We ran r2SCAN+D3(BJ) on W2ReS4Se2 (space group Cm) (pressure: 2 GPa) and found that its volume is 18.0 Å³ per atom.

When Pd3Cu2AgIn2 (space group R3m) is calculated with PBEsol, the volume is 15.3 Å³ per atom.

We ran LDA on NbSi (space group Cmmm) and found that its volume is 15.2 Å³ per atom.

When ordered Ta0.25Nb0.75Ni2 (space group P3m1) is calculated with r2SCAN, the volume is 12.7 Å³ per atom.

When ordered Ge2.5Si0.5C2 (space group Imm2) (pressure: 9 GPa) is calculated with SevenNet-l3i5 (machine-learned potential), the volume is 12.8 Å³ per atom.

When VCoGe (space group Pnma) (biaxial ε∥ = -1%, (100) plane) is calculated with r2SCAN, the volume is 12.5 Å³ per atom.

Experimentally, unstrained CaC2 (P-1) has a volume of 16.32 Å³/atom (diffraction). When calcium dicarbide (space group I4/mmm) (biaxial ε∥ = +4.5%, (001) plane) is calculated with SevenNet-0+D3(BJ) (machine-learned potential), the volume is 17.0 Å³ per atom.

We ran PBEsol on Fr2AsOF5 (space group I4mm) (ε_[110] = -2.4%, uniaxial) and found that its volume is 21.1 Å³ per atom.